Computed values

Pt2Si3 (space group No. 194), (0001) face, 12.1 Å thick film by revPBE+SOC => vacuum work function 4.23 eV
bcc niobium, (110) face, 13.8 Å thick film by SCAN => vacuum work function 4.61 eV; vs observed: work function 4.63 eV ((110) face)
Co2AsI (space group P-6m2), (11-20) surface, 7.2 Å film by GGA-PBEsol => vacuum work function 4.48 eV
Ni2Cu3 (space group C2/m), (001) surface, 11.8 Å film by LDA => vacuum work function 4.90 eV
CoNi2 (space group No. 164), (0001) face, 18.0 Å thick film by GGA-PBEsol => vacuum work function 5.01 eV
WMoN (space group No. 109), (110) face, 6.0 Å thick film by GGA-PBEsol => vacuum work function 4.29 eV
LiSn (space group No. 10), (110) face, 10.8 Å thick film by LDA => vacuum work function 4.04 eV
6R-tantalum disulfide, two-dimensional crystal, 1L by r²SCAN => vacuum work function 5.12 eV; vs observed: TaS2 (P63/mmc): work function 5.6 eV
fcc palladium, (110) face, 9.7 Å thick film by GGA-PBE => vacuum work function 4.90 eV; vs observed: work function 5.2 eV ((110) face)
delafossite copper indium oxide (space group No. 166), (10-10) face, 6.8 Å thick film by GGA-PBE => vacuum work function 5.61 eV
ZrMoP2 (space group No. 187), (11-20) face, 4.9 Å thick film by GGA-PBE => vacuum work function 3.85 eV
Ni2GeSi (space group No. 26), (010) face, 11.2 Å thick film by GGA-PBEsol => vacuum work function 4.47 eV
Ni3IrGe2Si2 (space group No. 107), (100) face, 11.6 Å thick film by GGA-PBE => vacuum work function 4.74 eV
TiTaC2 (space group P4/mmm), (110) surface, 8.8 Å film by optB88-vdW => vacuum work function 4.17 eV
calcium disilicide, slab cut parallel to the (11-20) plane, t ≈ 8 Å, outermost Ca atoms replaced with Cd by GGA-PBE => vacuum work function 4.77 eV
CuAsN2 (space group I-42d), (110) surface, 4.8 Å film by SCAN => vacuum work function 5.30 eV
NiAs-type BiNi, (10-10) face, 7.1 Å thick film by GGA-PBEsol => vacuum work function 4.34 eV
Hf3Zr2N5 (space group No. 71), (010) face, 6.8 Å thick film by GGA-PBEsol => vacuum work function 2.23 eV
Ag, (0001) film, about 14 Å thick, with Rh for the outermost Ag by GGA-PBE => vacuum work function 5.31 eV
RhCo (space group No. 187), (11-20) face, 6.6 Å thick film by GGA-PBE => vacuum work function 4.41 eV
Nb4V2C3N3 (space group No. 12), (100) face, 4.6 Å thick film by GGA-PBEsol => vacuum work function 4.12 eV
TaMoS2Se2 (space group No. 6), two-dimensional crystal, 1L by PBE+D3(BJ) => vacuum work function 5.63 eV
CdIn2 (space group No. 12), (001) face, 7.6 Å thick film by GGA-PBE => vacuum work function 4.01 eV
MnP-type PdSi (space group Pnma), (001) surface, 18.3 Å film by r²SCAN+rVV10+SOC => vacuum work function 4.73 eV